At the MACE-MPA-0 (machine-learned potential) level, Al3 Cu1 Ni2 [#65] shows a Voigt–Reuss–Hill shear modulus of 56.37 GPa and a Young's modulus (Voigt–Reuss–Hill average) of 151.1 GPa.
At the PBE+D3(BJ) level, WMoS2Se2 [Pm] shows a Voigt–Reuss–Hill shear modulus of 45.39 GPa, a Young's modulus (Voigt–Reuss–Hill average) of 109.0 GPa and an isotropic Poisson ratio (VRH) of 0.200.
At the DFT (LDA) level, PbCdSeTe [R3m] shows a Voigt–Reuss–Hill shear modulus of 24.84 GPa, a Young's modulus (Voigt–Reuss–Hill average) of 65.46 GPa, an elastic tensor component C11 of 92.97 GPa, an elastic tensor component C12 of 42.16 GPa and an elastic tensor component C13 of 46.85 GPa.
At the EAM (force field) level, fcc Cu shows a Voigt–Reuss–Hill shear modulus of 48.58 GPa, a Young's modulus (Voigt–Reuss–Hill average) of 130.5 GPa, an elastic tensor component C11 of 170.4 GPa, an elastic tensor component C12 of 123.1 GPa, an elastic tensor component C44 of 78.28 GPa and an isotropic Poisson ratio (VRH) of 0.343. Experimentally, it has a shear modulus of 48.3 GPa (fcc), a Young's modulus of 120 GPa (293 K, soft), a C11 of 170 GPa (fcc), a C12 of 121.4 GPa (A1, single crystal, 298 K, adiabatic), a C44 of 75.5 GPa (fcc, single crystal, 298 K, adiabatic) and a Poisson's ratio of 0.34 (fcc, 298 K).
According to SevenNet-0 (machine-learned potential), NiPt3GeSi3 [Pm] has a Voigt–Reuss–Hill shear modulus of 31.84 GPa, a Young's modulus (Voigt–Reuss–Hill average) of 89.50 GPa, a Γ-point frequency of the computational cell's topmost phonon branch of 327.8 cm⁻¹ and an alloy formation enthalpy from the Pm parent compounds Pt4GeSi3 and Ni4GeSi3 of -10.97 meV per atom.
According to PET-MAD-S 1.6 (machine-learned potential), Hg3 S1 Se2 Te1 Zn1 [#6] has a Voigt–Reuss–Hill shear modulus of 15.31 GPa, a Young's modulus (Voigt–Reuss–Hill average) of 41.49 GPa, a Γ-point frequency of the computational cell's topmost phonon branch of 247.1 cm⁻¹, an alloy formation enthalpy from the Pm parent compounds Hg3ZnSe2Te2 and Hg3ZnSe2S2 of 18.73 meV per atom, an isotropic Poisson ratio (VRH) of 0.355 and an aggregate compressional wave velocity V_P of 3.072 km/s.
At the PET-OMat-S (machine-learned potential) level, Co3 Fe1 Mn2 P3 [#38] shows a Voigt–Reuss–Hill shear modulus of 86.70 GPa, a Young's modulus (Voigt–Reuss–Hill average) of 225.9 GPa, a Γ-point frequency of the computational cell's topmost phonon branch of 419.1 cm⁻¹, an alloy formation enthalpy from the P-62m parent compounds MnCoP and FeCoP of 1.743 meV per atom, an isotropic Poisson ratio (VRH) of 0.303 and an aggregate compressional wave velocity V_P of 6.529 km/s.
According to MACE-MPA-0 (machine-learned potential), As1 Co1 Cu1 Sb1 [#156] has a Voigt–Reuss–Hill shear modulus of 34.23 GPa, a Young's modulus (Voigt–Reuss–Hill average) of 92.39 GPa, an elastic tensor component C11 of 163.1 GPa, an elastic tensor component C12 of 86.45 GPa, an elastic tensor component C13 of 65.23 GPa and an elastic tensor component C33 of 161.2 GPa.
According to DFT (LDA), Al2 N1 P1 [#156] (remark: doubtful) has a Voigt–Reuss–Hill shear modulus of 61.74 GPa, a Young's modulus (Voigt–Reuss–Hill average) of 157.9 GPa, an elastic tensor component C11 of 195.8 GPa, an elastic tensor component C12 of 79.24 GPa, an elastic tensor component C13 of 65.90 GPa and an elastic tensor component C33 of 261.1 GPa.
According to PET-OMat-S (machine-learned potential), MnCoFe5Ni [P4/mmm] has a Voigt–Reuss–Hill shear modulus of 73.30 GPa, a Young's modulus (Voigt–Reuss–Hill average) of 189.2 GPa, an elastic tensor component C11 of 270.8 GPa, an elastic tensor component C12 of 59.45 GPa, an elastic tensor component C13 of 122.1 GPa and an elastic tensor component C33 of 206.6 GPa.
According to DFT-PBEsol, C6 Si5 Sn1 [#156] has a Voigt–Reuss–Hill shear modulus of 156.5 GPa, a Young's modulus (Voigt–Reuss–Hill average) of 373.0 GPa, an elastic tensor component C11 of 430.2 GPa and an elastic tensor component C12 of 104.8 GPa.
At the PET-OMAD-S (machine-learned potential) level, W2HfSnS8 [C2/m] shows a Voigt–Reuss–Hill shear modulus of 25.66 GPa, a Young's modulus (Voigt–Reuss–Hill average) of 62.96 GPa and a Γ-point frequency of the computational cell's topmost phonon branch of 355.7 cm⁻¹.
At the PET-OMat-S (machine-learned potential) level, PdAuSn8 [C222] shows a Voigt–Reuss–Hill shear modulus of 15.65 GPa and a Young's modulus (Voigt–Reuss–Hill average) of 42.51 GPa.
According to GFN1-xTB (tight binding), ordered GaP0.5As0.5 [#31] has a Voigt–Reuss–Hill shear modulus of 33.75 GPa, a Young's modulus (Voigt–Reuss–Hill average) of 85.91 GPa, an isotropic Poisson ratio (VRH) of 0.273, a calculated Vickers hardness (empirical relation) of 5.096 GPa, an aggregate compressional wave velocity V_P of 4.960 km/s and a shear sound speed (polycrystalline) of 2.772 km/s.
At the EAM (force field) level, CoPdNi [I4mm] shows a Voigt–Reuss–Hill shear modulus of 55.86 GPa, a Young's modulus (Voigt–Reuss–Hill average) of 150.5 GPa, an elastic tensor component C11 of 256.7 GPa, an elastic tensor component C12 of 95.52 GPa, an elastic tensor component C13 of 145.9 GPa and an elastic tensor component C33 of 191.0 GPa.
At the PET-OMAD-S (machine-learned potential) level, Al3 In2 N8 Y3 [#8] shows a Voigt–Reuss–Hill shear modulus of 91.53 GPa and a Young's modulus (Voigt–Reuss–Hill average) of 231.1 GPa.
At the SevenNet-0 (machine-learned potential) level, Ga1 O4 Ta1 [#36] shows a Voigt–Reuss–Hill shear modulus of 46.88 GPa, a Young's modulus (Voigt–Reuss–Hill average) of 123.6 GPa, a Γ-point frequency of the computational cell's topmost phonon branch of 939.7 cm⁻¹, an isotropic Poisson ratio (VRH) of 0.318, an aggregate compressional wave velocity V_P of 5.120 km/s and a shear sound speed (polycrystalline) of 2.644 km/s.
According to PET-OMat-S+D3(BJ) (machine-learned potential), S2 Se1 [#5] has a Voigt–Reuss–Hill shear modulus of 12.22 GPa, a Young's modulus (Voigt–Reuss–Hill average) of 29.91 GPa and an isotropic Poisson ratio (VRH) of 0.223.
At the MACE-MPA-0 (machine-learned potential) level, As1 Co3 Mn3 P1 Sb1 [#174] shows a Voigt–Reuss–Hill shear modulus of 54.97 GPa, a Young's modulus (Voigt–Reuss–Hill average) of 144.9 GPa, a Γ-point frequency of the computational cell's topmost phonon branch of 361.5 cm⁻¹ and an alloy formation enthalpy from the P-62m parent compounds Mn3Co3AsP2 and Mn3Co3AsSb2 of 1.916 meV per atom.
According to PET-OMat-S (machine-learned potential), Al1 As6 B4 Ga1 [#8] has a Voigt–Reuss–Hill shear modulus of 71.41 GPa, a Young's modulus (Voigt–Reuss–Hill average) of 173.0 GPa, a Γ-point frequency of the computational cell's topmost phonon branch of 648.6 cm⁻¹ and an alloy formation enthalpy from the Cm parent compounds GaAl5As6 and GaB5As6 of 57.13 meV per atom.
At the PBE+D3(BJ) level, In3GaS4 [P3m1] shows a Voigt–Reuss–Hill shear modulus of 17.23 GPa, a Young's modulus (Voigt–Reuss–Hill average) of 43.55 GPa, an elastic tensor component C11 of 79.39 GPa and an elastic tensor component C12 of 25.12 GPa.
According to SevenNet-l3i5 (machine-learned potential), C2 N2 Nb3 V1 [#156] has a Voigt–Reuss–Hill shear modulus of 104.3 GPa, a Young's modulus (Voigt–Reuss–Hill average) of 277.6 GPa, an elastic tensor component C11 of 395.4 GPa, an elastic tensor component C12 of 198.4 GPa, an elastic tensor component C13 of 174.4 GPa and an elastic tensor component C33 of 596.9 GPa.
At the MACE-MPA-0 (machine-learned potential) level, cubic CdSe [#216] shows a Voigt–Reuss–Hill shear modulus of 12.49 GPa, a Young's modulus (Voigt–Reuss–Hill average) of 33.83 GPa, an elastic tensor component C11 of 47.66 GPa, an elastic tensor component C12 of 34.29 GPa, an elastic tensor component C44 of 18.95 GPa and an isotropic Poisson ratio (VRH) of 0.354. Experimentally, CdSe (F-43m) has a Young's modulus of 53 GPa (film, on GaSb (211)B substrate, nanoindentation). Experimentally, CdSe (P63mc) has a shear modulus of 15.3 GPa and a Poisson's ratio of 0.38 (polycrystal, 295 K, from pulse-echo speeds of sound).
At the rVV10 level, Ge1 Pb1 Se2 [#26] shows a Voigt–Reuss–Hill shear modulus of 14.83 GPa, a Young's modulus (Voigt–Reuss–Hill average) of 38.45 GPa and an isotropic Poisson ratio (VRH) of 0.297.